Formula, Space group, Case, Functional, Volume per atom [A^3/atom], experiment
KClF₆, "R3̄m, no. 166", under biaxial strain of +1.6% in the (112̄0) plane, DFT-PBEsol, 16, -
C14 TiCr2, P63/mmc, -1.5% biaxial strain in the (10-10) plane, DFT-PBEsol, 13, unstrained TiCr2 (P63/mmc): volume = 14.05 Å³/atom (diffraction)
SnSc₃N₂, "P6₃/mmc, no. 194", under an applied pressure of 6 GPa, MS0, 15, -
ordered WGe₀.₇₅Si₁.₂₅, "Cm, no. 8", under biaxial strain of +2.4% in the (010) plane, AM05, 15, -
Ca₂Ge₄Se₃S₃, "P2/m, no. 10", -, HISS, 23, -
WRhPd6, P4/mmm, -, DFT-PBEsol, 14, -
VCr₃MgSe₈, "R3m, no. 160", -, DFT-PBEsol, 21, -
LuAgMo2O8, P-3m1, at 20 GPa, DFT-HSE06, 13, -
CuCaTe₂, "P4/mmm, no. 123", -, WC, 26, -
Sr2HfRhO6, Fm-3m, at 10 GPa, MACE-MPA-0 (machine-learned potential), 13, -
Ta₄BaC₆, "P4/mmm, no. 123", -, CHGNet 0.3.0 (machine-learned potential), 15, -
NaYO2, I41/amd, -, DFT-r2SCAN, 13, NaYO2 (C2/c): volume = 13.62 Å³/atom (diffraction)